| compound | symmetry | observed | method | remark | result |
|---|---|---|---|---|---|
| TiO2-II | - | TiO2 (P42/mnm): volume 10.41 Å³/atom (diffraction) | r2SCAN meta-GGA | - | atomic volume 10 A^3/atom |
| Ga3TlO4Cl4 | Fmm2, No. 42 | - | r2SCAN+D3(BJ) | - | formation enthalpy -1.5 eV/atom |
| TiWC | P-3m1, No. 164 | - | r2SCAN meta-GGA | - | c-axis resistivity–mean free path product 20.19 10⁻¹⁶ Ω m² |
| AgLaCaS3 | P2_1/m, No. 11 | - | GGA-PBEsol | doubtful | average electronic part of the relative permittivity 7.065; directionally averaged lattice thermal conductivity κL at 300 K 1.796 W/m-K; κl,avg (300 K, no isotope scattering) 1.801 W/m-K; long-wavelength refractive index n∞ averaged over polarisation directions 2.658 |